DFT results

GGA-PBEsol gives Si3CGe2 (space group P3m1) (-4.5% biaxial strain in the (0001) plane, other dimensions held) a density of states within about 0.2 eV of the Fermi level of 0.234 states/eV per atom, an energy relative to the unstrained cell of 48.30 meV/atom and a mean in-plane stress, positive in tension of -9.702 GPa.
HSE06@PBE gives akimotoite (MgSiO3) (space group R-3, #148) a calculated band gap of 8.0 eV. Experimentally, MgSiO3 (enstatite, Pbca) has a band gap of 8.8 eV (300 K, normal-incidence specular reflectance).
r2SCAN+D3(BJ) predicts that cubic perovskite CsCdCl3 ((001)-plane biaxial strain: +3%) has an energy relative to the unstrained cell of 9.893 meV/atom and a mean in-plane stress, positive in tension of 1.912 GPa.
GGA-PBE gives Pb4TeSe3 (space group Pm-3m) (-1.2% uniaxial strain along [111]) a volume of 32 Å³/atom.
r2SCAN+D3(BJ) predicts that Al3As2Sb (space group I-4m2, #119) (under uniaxial strain of -0.75% in the [001] direction) has an electron effective mass of 0.35 m_e.
PET-OMat-S (machine-learned potential) gives a 2D sheet of ordered SnS0.5Te0.5 (under an in-plane biaxial strain of +2%) an energy relative to the unstrained cell of 7.616 meV/atom and a mean in-plane stress, positive in tension of 1.192 N/m.
GGA-PBEsol predicts that FeAsS (space group P21/c) (+2% biaxial strain in the (100) plane, other dimensions held) has a hole mass (harmonic mean over directions) of 1.670 m_e and a mean in-plane stress, positive in tension of 8.105 GPa.
PBE+D3(BJ) gives tetradymite-type Sb2SeTe2 (space group R-3m) (-0.75% biaxial strain in the (0001) plane) a volume of 29 Å³/atom. Experiment gives unstrained Sb2SeTe2 (R-3m) a volume of 30.32 Å³/atom (302 K, diffraction).